DFT results

Au2SnSb (P4/mmm) by rMS-RPBEl -> cell volume per atom 22.8 Å3/atom
C14H8Se2 (Pbca, orthorhombic), at 2 GPa by rVV10 -> cell volume per atom 10.1 Å3/atom [measured: C14H8Se2 (Pbca) at ambient pressure: volume 11.95 Å³/atom (293 K, diffraction)]
HgCdTe2 (P-4m2, tetragonal) by DFT (PBEsol) -> cell volume per atom 34.4 Å3/atom
Ti3Co13 (P-6m2, hexagonal), at 16 GPa by MACE-MPA-0 (machine-learned potential) -> cell volume per atom 10.7 Å3/atom
La2Lu2In2O (I4/mmm) by HSE06 hybrid DFT -> cell volume per atom 26.7 Å3/atom
VSn2PtSe8 (P-3m1, trigonal) by rev-vdW-DF2 -> cell volume per atom 23.3 Å3/atom
Cd6TiO8 (Fm-3m, cubic), at 2 GPa by MACE-MPA-0 (machine-learned potential) -> cell volume per atom 13.8 Å3/atom
Na4TeO5 (I4) by r2SCAN meta-GGA -> cell volume per atom 12.6 Å3/atom [measured: Na4TeO5 (P-1): volume 11.88 Å³/atom (diffraction)]